Computed values

1. L12 Pt3Sn (space group Pm-3m): PBEsol cell length a 4.006 Å, calculated density 18.19 g cm⁻³, nearest-neighbor distance averaged over all atoms 2.832 Å; vs expt.: a = 3.993 Å (ordered Cu3Au type)
2. delafossite CuGaO2 (space group R-3m), +1.2% uniaxial strain along [0001]: PBEsol cell length a 2.963 Å, unit cell dimension c 17.35 Å, calculated density 6.242 g cm⁻³, nearest-neighbor distance averaged over all atoms 1.896 Å, min. O–1NN distance 1.862 Å, distance from O to its farthest first-shell neighbor 1.996 Å; vs expt.: unstrained CuGaO2 (R-3m): density = 6.034 g/cm³ (X-ray); unstrained CuGaO2 (delafossite, R-3m): a = 2.98, c = 17.1 Å
3. hexagonal MgZnO2 (space group P-6m2), (0001) biaxial strain, ε = +1%: PBEsol cell length a 3.510 Å, unit cell dimension c 4.244 Å, calculated density 4.463 g cm⁻³, nearest-neighbor distance averaged over all atoms 2.026 Å, min. O–1NN distance 2.026 Å, distance from O to its farthest first-shell neighbor 2.122 Å
4. wurtzite AlN (space group P63mc), at 1.5 gigapascals: PBEsol cell length a 3.107 Å, unit cell dimension c 4.970 Å, calculated density 3.277 g cm⁻³, nearest-neighbor distance averaged over all atoms 1.887 Å, min. Al–1NN distance 1.887 Å, distance from Al to its farthest first-shell neighbor 1.899 Å; vs expt.: AlN (wurtzite, P63mc) at ambient pressure: a = 3.111, c = 4.978 Å (298 K), density = 3.3 g/cm³ (298 K)
5. zinc-blende CdSe (space group F-43m), at 4.5 gigapascals: PBEsol cell length a 5.945 Å, calculated density 6.050 g cm⁻³, nearest-neighbor distance averaged over all atoms 2.574 Å, min. Se–1NN distance 2.574 Å, distance from Se to its farthest first-shell neighbor 2.574 Å, volumetric change -6.976 %; vs expt.: CdSe (zinc blende, F-43m) at ambient pressure: density = 5.66 g/cm³; CdSe (β (cubic), F-43m) at ambient pressure: a = 6.05 Å
6. stishovite (SiO2) (space group P42/mnm): PBEsol cell length a 4.194 Å, unit cell dimension c 2.683 Å, calculated density 4.228 g cm⁻³, nearest-neighbor distance averaged over all atoms 1.768 Å, minimum pair distance r_min around Si sites 1.768 Å; vs expt.: a = 4.18, c = 2.65 Å (stishovite, 298 K), density = 4.3 g/cm³ (stishovite, approximate)
7. Zr2CN (space group P4/mmm): PBEsol cell length a 3.260 Å, unit cell dimension c 4.612 Å, calculated density 7.061 g cm⁻³, nearest-neighbor distance averaged over all atoms 2.305 Å
8. antifluorite Li2S (space group Fm-3m), -1.2% biaxial strain in the (111) plane: PBEsol cell length a 5.620 Å, calculated density 1.719 g cm⁻³, nearest-neighbor distance averaged over all atoms 2.427 Å, min. S–1NN distance 2.427 Å, distance from S to its farthest first-shell neighbor 2.455 Å, ε_zz (z normal to the (111) plane) 0.533 %; vs expt.: unstrained Li2S (Fm-3m): density = 1.66 g/cm³ (given as specific gravity); unstrained Li2S (fluorite, Fm-3m): a = 5.71 Å (X-ray diffraction)
9. rhombohedral CaCN2 (space group R-3m): PBEsol cell length a 3.653 Å, unit cell dimension c 14.78 Å, calculated density 2.336 g cm⁻³, nearest-neighbor distance averaged over all atoms 1.536 Å, min. Ca–1NN distance 2.441 Å, distance from Ca to its farthest first-shell neighbor 2.441 Å; vs expt.: a = 3.68, c = 14.88 Å (F5_1 type), density = 2.29 g/cm³ (hexagonal, 298 K)
10. trigonal CaZn2Sb2 (space group P-3m1), at 6 gigapascals: r2SCAN cell length a 4.323 Å, unit cell dimension c 7.167 Å, calculated density 5.933 g cm⁻³, nearest-neighbor distance averaged over all atoms 2.719 Å, min. Ca–1NN distance 3.086 Å, distance from Ca to its farthest first-shell neighbor 3.086 Å; vs expt.: CaZn2Sb2 (P-3m1) at ambient pressure: a = 4.441 Å
11. zinc-blende ZnS: PBEsol cell length a 5.359 Å, calculated density 4.206 g cm⁻³, nearest-neighbor distance averaged over all atoms 2.320 Å; vs expt.: a = 5.41 Å (cubic, 300 K), density = 4.09 g/cm³ (β, 300 K)
12. galena (PbS) (space group Fm-3m): PBEsol cell length a 5.903 Å, calculated density 7.726 g cm⁻³, nearest-neighbor distance averaged over all atoms 2.951 Å, mean S–neighbor distance (6 nearest neighbors) 2.951 Å; vs expt.: a = 5.936 Å (cubic, 299 K), density = 7.5 g/cm³ (cubic)
13. tetragonal Sr2Bi (space group I4/mmm): r2SCAN cell length a 5.124 Å, unit cell dimension c 18.06 Å, calculated density 5.381 g cm⁻³, nearest-neighbor distance averaged over all atoms 3.439 Å, mean Sr–neighbor distance (5 nearest neighbors) 3.598 Å; vs expt.: a = 5.01, c = 17.68 Å (diffraction), density = 5.75 g/cm³ (La2Sb type, X-ray diffraction)
14. rhombohedral ScGaN2 (space group R-3m): PBEsol cell length a 3.109 Å, unit cell dimension c 14.77 Å, calculated density 5.749 g cm⁻³, nearest-neighbor distance averaged over all atoms 2.163 Å
15. sphalerite ZnTe, at 1.5 gigapascals: PBEsol cell length a 6.013 Å, calculated density 5.895 g cm⁻³, nearest-neighbor distance averaged over all atoms 2.604 Å, min. Te–1NN distance 2.604 Å, distance from Te to its farthest first-shell neighbor 2.604 Å, volumetric change -2.703 %; vs expt.: ZnTe (F-43m) at ambient pressure: a = 6.101 Å (powder, X-ray diffraction); ZnTe (zincblende, F-43m) at ambient pressure: density = 5.7 g/cm³
16. cubic LuH2: PBEsol cell length a 4.958 Å, calculated density 9.645 g cm⁻³, nearest-neighbor distance averaged over all atoms 2.147 Å, min. H–1NN distance 2.147 Å, distance from H to its farthest first-shell neighbor 2.147 Å; vs expt.: a = 5.032 Å (cubic fluorite, powder XRD), density = 9.22 g/cm³ (fluorite)
17. Ca2ZnN2 (space group I4/mmm), -0.8% biaxial strain in the (001) plane: PBEsol cell length a 3.521 Å, unit cell dimension c 12.50 Å, calculated density 3.719 g cm⁻³, nearest-neighbor distance averaged over all atoms 2.050 Å, min. Zn–1NN distance 1.824 Å, distance from Zn to its farthest first-shell neighbor 1.824 Å; vs expt.: unstrained Ca2ZnN2 (I4/mmm): a = 3.583, c = 12.658 Å
18. ZnO (space group F-43m), -1.5% uniaxial strain along [111]: PBEsol cell length a 4.542 Å, calculated density 5.769 g cm⁻³, nearest-neighbor distance averaged over all atoms 1.966 Å, min. O–1NN distance 1.966 Å, distance from O to its farthest first-shell neighbor 1.967 Å, mean transverse strain ε_trans 0.468 %; vs expt.: unstrained ZnO (hexagonal, P63mc): density = 5606 kg/m³ (293 K); unstrained ZnO (zinc-blende, F-43m): a = 4.47 Å
19. rhombohedral NaInSe2 (space group R-3m): PBEsol cell length a 3.970 Å, unit cell dimension c 20.91 Å, calculated density 5.161 g cm⁻³, nearest-neighbor distance averaged over all atoms 2.822 Å; vs expt.: a = 3.972, c = 20.89 Å (powder, X-ray diffraction)
20. L12 TaIr3 (space group Pm-3m): PBEsol cell length a 3.885 Å, calculated density 21.45 g cm⁻³, nearest-neighbor distance averaged over all atoms 2.747 Å, mean Ta–neighbor distance (12 nearest neighbors) 2.747 Å; vs expt.: a = 3.886 Å (diffraction), density = 20.6 g/cm³ (approximate)
21. cubic BAs (space group F-43m), at 10 gigapascals: PBEsol cell length a 4.682 Å, calculated density 5.548 g cm⁻³, nearest-neighbor distance averaged over all atoms 2.027 Å, min. As–1NN distance 2.027 Å, distance from As to its farthest first-shell neighbor 2.027 Å, volumetric change -6.051 %; vs expt.: BAs (F-43m) at ambient pressure: a = 4.777 Å; BAs (zincblende, F-43m) at ambient pressure: density = 5.22 g/cm³ (300 K)
22. NaCl-type SrSe, at 4 gigapascals: PBEsol cell length a 6.051 Å, calculated density 4.994 g cm⁻³, nearest-neighbor distance averaged over all atoms 3.026 Å, min. Se–1NN distance 3.026 Å, distance from Se to its farthest first-shell neighbor 3.026 Å, volumetric change -7.205 %; vs expt.: SrSe (Fm-3m) at ambient pressure: density = 4.54 g/cm³; SrSe (NaCl type, Fm-3m) at ambient pressure: a = 6.232 Å
23. cubic double perovskite Ba2MgWO6, at 5 gigapascals: PBEsol cell length a 7.997 Å, calculated density 7.517 g cm⁻³, nearest-neighbor distance averaged over all atoms 2.120 Å, min. Ba–1NN distance 2.828 Å, distance from Ba to its farthest first-shell neighbor 2.828 Å, volumetric change -3.339 %; vs expt.: Ba2MgWO6 (Fm-3m) at ambient pressure: a = 8.112 Å (diffraction)
24. beta-brass (CuZn) (space group Pm-3m), (111) biaxial strain, ε = -1%: PBEsol cell length a 2.895 Å, calculated density 8.822 g cm⁻³, nearest-neighbor distance averaged over all atoms 2.498 Å, min. Cu–1NN distance 2.498 Å, distance from Cu to its farthest first-shell neighbor 2.535 Å, ε_zz (z normal to the (111) plane) 0.644 %; vs expt.: unstrained CuZn (CsCl type, Pm-3m): a = 2.945 Å; unstrained CuZn (zhanghengite, Pm-3m): density = 8.32 g/cm³ (calculated from X-ray cell)